HSEsol predicts that a (0 1 0)-oriented BiScLi₂S₄ surface [C2/m] (9.5 Å slab) has a theoretical direct gap E_g,dir of 2.048 eV.

SevenNet-0 (machine-learned potential) predicts that a (0 1 0)-oriented ordered Zr₀.₅Ti₀.₅N surface [Pmmn] (8.8 Å slab) has a surface energy σ of 1.18 J/m^2.

EAM (force field) gives CoCuAl2 [Pmn21] (remark: doubtful: it relaxed to a cell whose proportions differ from the given one's by over 8%; without LO-TO splitting) a highest Γ-point phonon frequency of 319 1/cm.

PBE gives a neutral Ti-site vacancy (next to 6 C) in Ti₄C₃N [R3̄m] (32-atom supercell) a N(E) within ~0.4 eV of E_F of 0.274 states/eV per atom.

r²SCAN predicts that a neutral Zn vacancy in Hg3ZnSe2Te2 [P1] (32-atom cell, from the pure elements) has an E_form of 2.20 eV.

When bulk Bi2SeTe2 (tetradymite, rhombohedral, R-3m) is measured, the band gap is 0.26 eV (powder, 300 K, diffuse reflectance FT-IR). HSE06 predicts that an atomically thin sheet of Bi₂SeTe₂ [R3m] (1L nanosheet) has a theoretical band gap of 1.59 eV.

PBEsol gives a neutral Cu-site vacancy (site 1 of 2) in Ga₃InCu₄O₈ [P2/m] (32 atoms per supercell, pure elements as reference) an E_form of 1.14 eV.

MACE-MPA-0 (machine-learned potential) predicts that ordered Al₀.₇₅In₀.₂₅ [Pm3̄m] has a formation energy from the elements of 0.15 eV per atom.

PBE+D3(BJ) predicts that an atomically thin sheet of BiSbS₃ [Cm] (2 monolayers) (remark: doubtful) has an ionization potential (IP) of 6.11 eV.

In experiments on the (111) surface of Cu2O (Pn-3m), the ionisation energy is 5.54 eV (cuprite, simple cubic, (111) face, 300 K, photoemission with 6 eV laser light). LDA gives a (1 1 1)-oriented cuprite Cu₂O surface (7.3 Å slab) an ionization potential (IP) of 4.82 eV.

PBEsol predicts that CaCO [I4mm] has a unit-cell parameter a of 3.616 Å, a c-axis length of 6.054 Å, a theoretical density of 2.857 g/cm^3, a nearest-neighbor distance averaged over all atoms of 1.648 Å and a shortest nearest-neighbor distance of 1.284 Å.

r²SCAN gives a (1 1 0)-oriented In₆CuAg surface [C2/m] (7.8 Å slab) a work function Φ of 4.14 eV.

rSCAN predicts that Si-site Al (site 1 of 2) in alpha-Si₃N₄ [P31c] (1 out of 12) (remark: doubtful: it includes the strain energy of another functional's geometry) has a substitution energy E_sub of 1.68 eV.

PET-OMat-S (machine-learned potential) predicts that a (112̄0)-oriented CdHgSTe surface [R3m] (8.9 Å slab) has a surface energy σ of 0.12 J/m^2.

AM05 predicts that a (0 1 0)-oriented GeSiAs₂O surface [Cc] (6.3 Å slab) has an electron affinity χ of 4.05 eV.

LDA predicts that ReWS4 [Pm] has a theoretical band gap of 0.00 eV.

r²SCAN predicts that CdMgSSe [P3m1] has a theoretical widest DOS gap near the Fermi level E_F of 2.280 eV and a theoretical energy gap between occupied and unoccupied states of 2.280 eV.

LDA predicts that a sheet of GeSb2Se4 [R3m] (1 layer) (remark: doubtful) has an electron affinity χ of 5.09 eV.

RPBE gives a neutral Sc-site vacancy in Co₄ScYB₄ [P4/mmm] (40 atoms per supercell, pure elements as reference) (remark: doubtful: it includes the strain energy of another functional's geometry) an E_form of 4.22 eV.

HSE06@PBE gives GaBP₂ [R3m] a theoretical direct gap E_g,dir of 2.099 eV.

PET-MAD-S 1.6 (machine-learned potential) predicts that a (0 0 1)-oriented C54 TiSi₂ surface (6.4 Å slab) has a surface energy σ of 1.97 J/m^2.

PBE+D3(BJ) gives an atomically thin sheet of SnHfS₃Se [Cm] (1L nanosheet) a nearest-neighbor distance averaged over all atoms of 2.574 Å, an out-of-plane distance between the outermost atoms of 3.106 Å, a unit-cell parameter a of 3.668 Å and a length of lattice vector b of 6.445 Å.

PBEsol predicts that Fe-site Ni (4-fold site) in Fe₃O₄ [Fd3̄m] (1 out of 12) (remark: not the ground state) has a unit-cell parameter a of 8.050 Å, an average distance from the impurity site to the 4 nearest atoms of 1.911 Å and a volumetric strain based on volume per atom of -0.477 %.

PBE gives a neutral S-site vacancy (4-fold site) in a sheet of Ga₂NiS₄ (28-atom supercell) an out-of-plane distance between the outermost atoms of 8.784 Å, a mean outward relaxation of the nearest neighbours around the defect of -0.272 Å and a displacement d_max of the most displaced host atom of 1.193 Å.

PBE gives Li-site Cu (site 2 of 2) in ZrLi₂TeO₆ [R3] (1 out of 8) a substitution energy E_sub of 3.46 eV.

PBE gives the (001) surface of TaSTe [F-43m] (5.3 Å film) a surface energy σ of 0.32 J/m^2.

MACE-MPA-0 (machine-learned potential) predicts that ordered Si₀.₇₅Ge₀.₂₅C [Pm3̄m] has an average volume per atom of 9.2 Å³/atom.

MACE-MPA-0+D3(BJ) (machine-learned potential) gives Ga₆PAs₅ [P3m1] a formation energy from the elements of -0.33 eV per atom.

r²SCAN predicts that a (1 1 0)-oriented zinc-blende FeN surface (10.5 Å slab) (remark: doubtful: it includes the strain energy of another functional's geometry) has a surface energy σ of 1.86 J/m^2.

PET-OMAD-S (machine-learned potential) predicts that Al₂Ga₃As₄P [Cm] has a bulk modulus K of 68 GPa.

WC gives a neutral Ga interstitial in GaAlN2 [P3m1] (36-atom cell) a theoretical widest DOS gap near the Fermi level E_F of 1.318 eV and a theoretical energy gap between occupied and unoccupied states of 0.209 eV.

In experiments on bulk Hf (P63/mmc), the band gap is 0 eV (a metal, no gap). PBEsol gives a (0001)-oriented hcp Hf surface (7.6 Å slab) a theoretical band gap of 0.00 eV.